DFT results

crystal, symmetry, system, functional, remark, result, observed
monoclinic IrSnSe, "P2_1/c, no. 14", -, LAK, doubtful: it includes the strain energy of another functional's geometry, ΔH_f -0.39 eV/atom, -
monoclinic Co5Ni4Cu2Ag, "Cm, no. 8", -, r2SCAN meta-GGA, -, "near-Fermi-level density of states (DOS, window half-width ≈ 0.4 eV) 0.834 states/eV per atom; DOS spin polarization near E_F -65.43 %; largest on-site spin moment 2.028 μB", -
tetragonal Fe2CoPt7Ni4, "P4mm, no. 99", "copper substitutional on nickel (CuNi) (site 3 of 4), dopant: Cu, 25%", HISS, -, "near-Fermi-level density of states (DOS, window half-width ≈ 0.4 eV) 0.288 states/eV per atom; DOS spin polarization near E_F -29.64 %; net μ_spin per cell 15.25 μB; largest on-site spin moment 3.548 μB", -
CeTeCl, -, "(001) film, ≈8-Å-thick layer", DFT-LDA, -, magnetic moment per atom 0.33 μB/atom, -
tetragonal CrMnRh4Al2, "P4/mmm, no. 123", -, r2SCAN meta-GGA, -, length of lattice vector a 4.230 Å; length of lattice vector c 6.038 Å, -
trigonal Ba3HfFe2O9, "P-3m1, no. 164", -, r2SCAN meta-GGA, -, length of lattice vector a 5.672 Å; length of lattice vector c 6.951 Å, -
orthorhombic Hf5Zn, "Cmmm, no. 65", -, DFT (PBEsol), -, Θ_D (elastic) 225.7 K, -
purple plague (AuAl2), "Fm-3m, no. 225", "germanium substitutional on gold (GeAu), 1 of 8 replaced", SCAN, -, "near-Fermi-level density of states (DOS, window half-width ≈ 0.4 eV) 0.240 states/eV per atom", -
NiAu5, C2/m, "(100) surface, 8.7 Å film", r2SCAN meta-GGA, -, workfunction 5.00 eV, -
monoclinic ordered GaAs0.25Sb0.75, "Cm, no. 8", "neutral gallium-site vacancy (VGa) (site 3 of 6), 32 atoms per supercell", r2SCAN meta-GGA, -, mean outward relaxation of the nearest neighbours around the defect -0.253 Å; largest atomic shift in the host crystal 0.324 Å, -
hexagonal Fe5Si3, "P6_3/mcm, no. 193", "aluminum substitutional on iron (AlFe) (15-fold site), 1 of 20 replaced", DFT-LDA, doubtful, net μ_spin per cell 24.01 μB, -
rhombohedral La2Rh3Zn, "R-3m, no. 166", "neutral zinc antisite on the rhodium site (ZnRh), 24-atom host supercell, chemical potentials taken from the elemental phases", DFT (PBEsol), -, formation energy 0.62 eV, -
ZrAuZn2, F-43m, "Al substituting for Zn (next to 4 Au and 4 Zn), 1 in 16", r2SCAN meta-GGA, -, substitution energy E_sub -0.06 eV, -
monoclinic Sr2H3B5O11, "C2, no. 5", "nitrogen substitutional on oxygen (NO) (site 6 of 6), 1 of 22 replaced", DFT (PBEsol), -, net μ_spin per cell 1 μB; largest on-site spin moment 0.421 μB, -
monoclinic AgCu4Zn8, "C2/m, no. 12", -, r2SCAN+D4, -, "near-Fermi-level density of states (DOS, window half-width ≈ 0.4 eV) 0.195 states/eV per atom", -
monoclinic Ba2SrIn2As4, "C2/m, no. 12", -, MACE-MPA-0+D3(BJ) (machine-learned potential), -, ΔH_f -0.85 eV/atom, -
monoclinic Ta5TiC5Si, "Cm, no. 8", "neutral hydrogen at an interstitial site (H_i), 36 atoms per supercell", BLYP, -, "near-Fermi-level density of states (DOS, window half-width ≈ 0.4 eV) 0.333 states/eV per atom", -
Hf2GaBi3, P-4m2, "neutral Bi vacancy (5-fold site), 24-atom cell", r2SCAN meta-GGA, -, mean outward relaxation of the nearest neighbours around the defect 0.103 Å; largest atomic shift in the host crystal 0.132 Å, -
tetragonal LaVO4, -, "iridium substitutional on vanadium (Ir_V), 1 of 6 replaced", HSE06 hybrid DFT, -, computed highest occupied to lowest unoccupied eigenvalue gap 1.977 eV, -
orthorhombic Cs2Pt2NiSe4, "Fmmm, no. 69", "neutral cesium-site vacancy (VCs), 36 atoms per supercell", HSE06 hybrid DFT, -, computed maximum gap around the Fermi energy 1.857 eV; computed highest occupied to lowest unoccupied eigenvalue gap 0.000 eV, -
monoclinic SrMgCu2Ga2, "C2/m, no. 12", -, r2SCAN meta-GGA, -, length of lattice vector a 7.435 Å; b 4.292 Å; length of lattice vector c 7.335 Å, -
hexagonal YPO4, "P6_222, no. 180", -, r2SCAN meta-GGA, -, volume 20.4 Å^3/atom, YPO4 (I41/amd): volume = 11.87 Å³/atom (diffraction)
tetragonal BaFeCoP2, "I-4m2, no. 119", "neutral iron-site vacancy (VFe), 25-atom host supercell, chemical potentials taken from the elemental phases", DFT-LDA, doubtful: it includes the strain energy of another functional's geometry, formation energy 2.05 eV, -
orthorhombic Cu2GeSe3, -, "gold substitutional on germanium (AuGe), 1 of 5 replaced", rev-vdW-DF2, -, "near-Fermi-level density of states (DOS, window half-width ≈ 0.4 eV) 0.327 states/eV per atom", -
orthorhombic MoVS3Se, "Pmm2, no. 25", "neutral vanadium-site vacancy (v_V) (next to 2 S and 4 Se), 24-atom host supercell, chemical potentials taken from the elemental phases", r2SCAN+D3(BJ), -, formation energy 5.25 eV, -
Ca4Ag2InGa, R-3m, -, PET-MAD-S 1.6 (machine-learned potential), -, C44 17.55 GPa; ν (Hill average) 0.311; longitudinal wave velocity of the polycrystalline aggregate 3.987 km/s; aggregate shear-wave velocity V_S 2.087 km/s; Θ_D (elastic) 235.5 K, -
tetragonal TaRuAu, "I4mm, no. 107", "gallium substitutional on gold (GaAu), 1 of 9 replaced", HSE06 hybrid DFT, -, computed highest occupied to lowest unoccupied eigenvalue gap 0.000 eV, -
(0001)-oriented hexagonal V3Zn3Al surface, "P6_3/m, no. 176", 4.3 Å thick film, DFT (PBEsol), -, γ_surf 1.76 J/m^2, -
Cd4ZnSe3S2, C2, -, PET-OMat-S (machine-learned potential), -, aggregate shear-wave velocity V_S 1.925 km/s; Θ_D (elastic) 214.4 K, -
monoclinic Mg3CdHgSeTe4, "Cm, no. 8", -, HSE06 hybrid DFT, -, K_0 39 GPa, -
cubic OsGe, "P2_13, no. 198", -, DFT (PBEsol), -, strong-absorption edge at α = 10 × 10⁴ cm⁻¹ 0.818 eV; reflectance at 589 nm 50.75 %; n at 589 nm 4.671; extinction coefficient at 589 nm 2.403; n at 193 nm 2.734; extinction coefficient at 193 nm 3.028, -
MoSi2-type Au2Al, "I4/mmm, no. 139", "nickel substitutional on aluminum (NiAl), 1 of 9 replaced", r2SCAN meta-GGA, -, "length of lattice vector a 3.276 Å; length of lattice vector c 9.069 Å; doped-site bond distance d_avg, averaged over the 14 nearest neighbours 2.908 Å; volumetric strain based on volume per atom -0.942 %", -